First-principles data

B1 Ge3 Zr5 (P-1) by r2SCAN => formation energy -0.77 eV per atom
In3BO3 (P63/m) by r2SCAN => volume 16.0 Å³ per atom
Cu1 K1 S1 (P21/m) by HSE06 => formation energy -0.88 eV per atom
T2-MgAl2C2 by r2SCAN => volume 11.4 Å³ per atom [experimental value: volume 11.49 Å³/atom (298 K, diffraction)]